Computed values

Task: estimate the r²SCAN result for TaVCN (Pmm2) (uniaxially strained by -1.5% along [100]).
Answer: volume per atom 10 Å^3/atom

Q: What does r²SCAN give for Zn3InScO6 (R3m)?
A: The volume per atom is 13 Å^3/atom.

Task: estimate the MACE-MPA-0 (machine-learned potential) result for KAlTe2 (I4/mcm).
Answer: volume per atom 34 Å^3/atom

Q: What does MACE-MPA-0 (machine-learned potential) give for ordered W0.5Mo0.5O3 (Imma)?
A: The volume per atom is 15 Å^3/atom.

Q: What does GGA-PBE give for Au3NbSe4 (P-43m)?
A: The volume per atom is 29 Å^3/atom.

Task: estimate the GGA-PBEsol result for MoSb2 (Pnnm) (-0.8% biaxial strain parallel to (001)).
Answer: volume per atom 23 Å^3/atom

Q: What does r2SCAN+D3(BJ) give for K2SrH2Br2 (P4/mmm) (under an applied pressure of 4 GPa)?
A: The volume per atom is 26 Å^3/atom.

Q: What does GGA-PBEsol give for CsGaTe2 (C2/c)?
A: The volume per atom is 39 Å^3/atom.
Experiment gives it a volume of 38.40 Å³/atom (diffraction).